With PBEsol+D3(BJ), we obtain for trigonal tellurium (P3_221) (+1% [1-100] uniaxial strain) a mean atomic volume of 31.0 Å³ per atom. In experiments on unstrained Te (P3221), the volume is 33.77 Å³/atom (diffraction).
Calculations on Pb2TiSnO6 (I4mm) (biaxially strained by -0.5% in the (001) plane) with GGA-PBEsol yield a mean atomic volume of 12.9 Å³ per atom.
With GGA-PBE, we obtain for ScTaO4 (P-4m2) a mean atomic volume of 10.8 Å³ per atom.
With LDA, we obtain for ZnCdPbO3 (P4mm) (under 6 GPa) a mean atomic volume of 13.2 Å³ per atom.
Calculations on beta-titanium with GGA-PBEsol yield a mean atomic volume of 16.5 Å³ per atom. In experiments on it, the volume is 17.68 Å³/atom (298 K, diffraction).
Calculations on Sn5C3Ge2 (R3m) with GGA-PBEsol yield a mean atomic volume of 20.2 Å³ per atom.
Calculations on table salt (P6_3/mmc) (wurtzite starting geometry) with PBE+D2 yield a mean atomic volume of 28.1 Å³ per atom. Experimentally, NaCl (Fm-3m) has a volume of 22.42 Å³/atom (295 K, diffraction).
Calculations on Mg7La (P4/mmm) (biaxially strained by +2% in the (001) plane) with SevenNet-l3i5 (machine-learned potential) yield a mean atomic volume of 25.5 Å³ per atom.
Calculations on MgZnGe2O6 (R3) (biaxially strained by +1% in the (0001) plane) with MACE-MPA-0 (machine-learned potential) yield a mean atomic volume of 10.4 Å³ per atom.
With GGA-PBE, we obtain for zinc-blende GaAs (F-43m) a mean atomic volume of 23.8 Å³ per atom. As measured, it has a volume of 22.59 Å³/atom (diffraction).
With GGA-PBE, we obtain for NiAs-type rhodium monotelluride a mean atomic volume of 21.1 Å³ per atom. Experiment gives it a volume of 19.51 Å³/atom (diffraction).
With MACE-MPA-0 (machine-learned potential), we obtain for Pb2NbZrO6 (P4/mmm) a mean atomic volume of 14.4 Å³ per atom.
With PET-MAD-S 1.6 (machine-learned potential), we obtain for TiWO5 (Pm) a mean atomic volume of 12.0 Å³ per atom.
Calculations on Cs2TaCl6 (Fm-3m) with RPBE yield a mean atomic volume of 36.5 Å³ per atom. In the lab, it shows a volume of 30.10 Å³/atom (200 K, diffraction).
Calculations on SnGeSi (Cm) (biaxially strained by +0.8% in the (001) plane) with MACE-MPA-0 (machine-learned potential) yield a mean atomic volume of 26.0 Å³ per atom.
With PET-MAD-S 1.6 (machine-learned potential), we obtain for Al2NP (P3m1) a mean atomic volume of 14.9 Å³ per atom.
Calculations on LiCrS2 (C2/m) (+1% [001] uniaxial strain) with MACE-MPA-0 (machine-learned potential) yield a mean atomic volume of 16.1 Å³ per atom. Experiment gives unstrained LiCrS2 (P-3m1) a volume of 15.57 Å³/atom (diffraction).
With r²SCAN, we obtain for Ga4AsSb3 (Amm2) a mean atomic volume of 27.3 Å³ per atom.
Calculations on hexagonal yttrium(III) oxide (P-3m1) with MACE-MPA-0+D3(BJ) (machine-learned potential) yield a mean atomic volume of 13.6 Å³ per atom. In experiments on Y2O3 (Ia-3), the volume is 14.90 Å³/atom (295 K, diffraction).
Calculations on Ge3C (P2_1/m) with GGA-PBEsol yield a mean atomic volume of 17.3 Å³ per atom.
Calculations on indium(III) antimonide-I (-1% [110] uniaxial strain) with PBE+D3 yield a mean atomic volume of 35.8 Å³ per atom. As measured, unstrained InSb (F-43m) has a volume of 33.85 Å³/atom (diffraction).
Calculations on AlBAs2 (I2_12_12_1) (-1% [001] uniaxial strain) with GGA-PBEsol yield a mean atomic volume of 17.8 Å³ per atom.
Calculations on Rb2Ba3Sr3 (R3m) with GGA-PBE yield a mean atomic volume of 65.1 Å³ per atom.
With PET-OMat-S (machine-learned potential), we obtain for Mn2Ni4InSb (R-3m) a mean atomic volume of 13.8 Å³ per atom.
Calculations on WMo (Ama2) (biaxially strained by +0.8% in the (010) plane) with EAM (force field) yield a mean atomic volume of 16.7 Å³ per atom.
With GGA-PBE, we obtain for Mg3Mn18Sn7 (R3) a mean atomic volume of 15.7 Å³ per atom.
With MACE-MPA-0 (machine-learned potential), we obtain for ScGa3O6 (P-3m1) a mean atomic volume of 11.0 Å³ per atom.
Calculations on AgIn2Sn2 (I4mm) with SevenNet-0 (machine-learned potential) yield a mean atomic volume of 25.7 Å³ per atom.
With PET-OMat-S (machine-learned potential), we obtain for ScVHg (I4mm) (remark: not the ground state) a mean atomic volume of 19.2 Å³ per atom.
Calculations on VWO5 (I4mm) (at 6 GPa) with PET-MAD-S 1.6 (machine-learned potential) yield a mean atomic volume of 15.7 Å³ per atom.
Calculations on MnP-type palladium monosilicide (under 1.5 GPa) with GGA-PBE yield a mean atomic volume of 15.0 Å³ per atom. In experiments on PdSi (Pnma) at ambient pressure, the volume is 14.51 Å³/atom (diffraction).
Calculations on platinum(IV) sulfide (P-3m1) (+1% [1-100] uniaxial strain) with PBE+D3(BJ) yield a mean atomic volume of 17.3 Å³ per atom. Experiment gives unstrained PtS2 (P-3m1) a volume of 18.26 Å³/atom (diffraction).